{"compound": "NbW₄CrN₆", "space_group": "P6̄m2, #187", "system": "neutral nitrogen-site vacancy (next to 6 W), 48-atom supercell", "method": "r²SCAN", "remark": "not the ground state; doubtful: the cells may differ in a second way, such as a distortion that only some of them made, so their differences needn't come from the stated change", "largest shift of a host atom [Å]": 0.178}
{"compound": "Ba₃Lu₄O₉", "space_group": "R32, #155", "method": "BEEF-vdW", "hole mass (harmonic mean over directions) [m_e]": 0.998}
{"compound": "AgCuNiSn", "space_group": "R-3m", "system": "(10-10) surface, 6.3 Å film", "method": "LDA", "work function [eV]": 4.6}
{"compound": "Ti₄FeNi(100) surface", "space_group": "Cmmm, #65", "system": "8.4 Å thick", "method": "HSE", "remark": "doubtful: it includes the strain energy of another functional's geometry", "surface energy [J/m²]": 2.1}
{"compound": "Sc4TaP4N", "space_group": "Immm", "method": "MACE-MPA-0 (machine-learned potential)", "remark": "doubtful: the cell and its end members may not have kept one structure", "energy of mixing from Sc4TaN5 and Sc4TaP5 in the Immm structure [meV/atom]": 156.5}
{"compound": "RhAuCuZn", "space_group": "F4̄3m, #216", "system": "neutral rhodium-site vacancy, relative to the pure elements, supercell of 32 atoms", "method": "GGA-PBEsol", "formation energy [eV]": 0.8}
{"compound": "3R-InSe", "system": "indium-site calcium (site 1 of 2), on 1 of 14 sublattice sites", "method": "r2SCAN+D3(BJ)", "remark": "doubtful", "lattice constant c [Å]": 25.29}
{"compound": "AgTl₂CrCl₆", "space_group": "C2/m, #12", "method": "mBEEF", "largest spin moment on one atom [μB]": 2.993}
{"compound": "PdF₄", "space_group": "Cmce, #64", "method": "rVV10", "volume [Å³ per atom]": 12, "measured": "PdF4 (Fdd2): volume 12.57 Å³/atom (diffraction)"}
{"compound": "CaRu₂P₂", "space_group": "I4/mmm, #139", "system": "neutral interstitial carbon atom, 25-atom supercell", "method": "HSE", "density of states within about 0.4 eV of the Fermi level [states/eV per atom]": 0.258}
{"compound": "La₆SiP₂Se₃", "space_group": "C2/m, #12", "system": "neutral interstitial hydrogen atom, relative to the pure elements, supercell of 36 atoms", "method": "r²SCAN", "formation energy [eV]": 0.0}
{"compound": "InSb-IV", "space_group": "Cmcm", "system": "Si substituting for In (site 1 of 2), 1 in 12", "method": "WC", "remark": "doubtful: it includes the strain energy of another functional's geometry", "substitution energy [eV]": 0.9}
{"compound": "YSi₃", "space_group": "I4/mmm, #139", "system": "yttrium-site vanadium (site 2 of 2), on 1 of 8 sublattice sites", "method": "GGA-PBEsol", "remark": "doubtful", "net spin moment of the cell [μB]": 1.752}
{"compound": "RbAlSbH(112̄0) surface", "space_group": "R3m, #160", "system": "4.4 Å thick", "method": "HSE", "computed smallest direct gap [eV]": 2.330}
{"compound": "Sc₄PtAu₂Zn(112̄0) surface", "space_group": "R3̄m, #166", "system": "7.0 Å thick", "method": "HSE", "density of states within about 0.2 eV of the Fermi level [states/eV per atom]": 0.624}
{"compound": "Hf7C2N5", "space_group": "I4/mmm", "system": "Mo substituting for Hf (site 3 of 4), 7.14% Mo", "method": "HSE", "density of states within about 0.4 eV of the Fermi level [states/eV per atom]": 0.236}